Calculated properties

MgZrO3 (space group R-3), (11-20) facet, 5.3 Å film
functional: OFR2
theoretical direct band gap: 4.176 eV

SnSi3 (space group Pmmn)
functional: LDA
theoretical direct band gap: 0.337 eV

NaSO4 (space group P-1)
functional: HSE06
theoretical direct band gap: 6.815 eV

Hg2ZnS3 (space group Cmc21)
functional: HISS
theoretical direct band gap: 1.691 eV

Sr2ZrSnO6 (space group P21/c)
functional: r2SCAN
theoretical direct band gap: 4.935 eV

MgS2 (space group R-3m), (11-20) facet, 9.8 Å film
functional: HSE06@PBE
theoretical direct band gap: 2.278 eV

CdZnS2 (space group Pmn21), (100) facet, 5.9 Å film
functional: HSE06
theoretical direct band gap: 3.289 eV

Pb4SnSe5 (space group C2/m)
functional: PBEsol
remark: doubtful: the gap is so narrow that the bands may be crossed or inverted
theoretical direct band gap: 0.106 eV

Cd2ZnSe3, (110) slab, about 8 Å thick ({21-30} on the underlying hexagonal axes), with Te for the outermost Se
functional: PBEsol
theoretical direct band gap: 1.656 eV

InAl2Sb3 (space group Cc), (010) facet, 20.0 Å film
functional: HISS+SOC
theoretical direct band gap: 1.547 eV

Ag2TlAsS4 (space group I222)
functional: HSE06
remark: doubtful
theoretical direct band gap: 2.522 eV

wolframite-type MgMoO4, (110) facet, 3.6 Å film
functional: HISS
theoretical direct band gap: 6.048 eV
experimental value: bulk MgMoO4 (C2/m): band gap 4.97 eV (single crystal, optical absorption edge)

Al3As2Sb (space group P63mc)
functional: GW (G0W0 from r2SCAN)
theoretical direct band gap: 1.577 eV

Ba3In2Bi4, (010) slab, about 7 Å thick (on the ordered crystal's own axes), with Al for the outermost In
functional: HSE06
theoretical direct band gap: 0.628 eV

Ba2ZnSn (space group P21/m), (010) facet, 7.2 Å film
functional: HSE06
remark: doubtful: the gap is so narrow that the bands may be crossed or inverted
theoretical direct band gap: 0.152 eV

In4AlP4As (space group I-4m2), (100) facet, 6.2 Å film
functional: HSE06
theoretical direct band gap: 1.482 eV

BiAs3 (space group R-3m), (0001) surface, 3.7 Å film
functional: HSE06
theoretical direct band gap: 1.416 eV

GaAl4P4As (space group Imm2), (100) facet, 5.8 Å film
functional: N12-SX
theoretical direct band gap: 1.115 eV

ZnPbF6 (space group R-3), (10-10) surface, 7.6 Å film
functional: LDA
theoretical direct band gap: 0.430 eV

Sr2Pb (space group Pnma), (001) facet, 5.0 Å film
functional: r2SCAN+SOC
remark: doubtful: the gap is so narrow that the bands may be crossed or inverted
theoretical direct band gap: 0.143 eV

Ga2PSb (space group Cm), (010) surface, 4.1 Å film
functional: GW (G0W0 from PBE)
theoretical direct band gap: 2.882 eV

Nb3TeI7 (space group P3m1), 2D sheet, 2 layers
functional: HSE06+D3(BJ)
theoretical direct band gap: 0.757 eV

wurtzite AlAs, (11-20) facet, 18.0 Å film
functional: HSE06@PBE
theoretical direct band gap: 2.333 eV
experimental value: bulk AlAs (phase not stated): smallest direct gap 3.05 eV (4 K)

Ba2HfS2Se2 (space group I4/mmm)
functional: LDA
theoretical direct band gap: 0.619 eV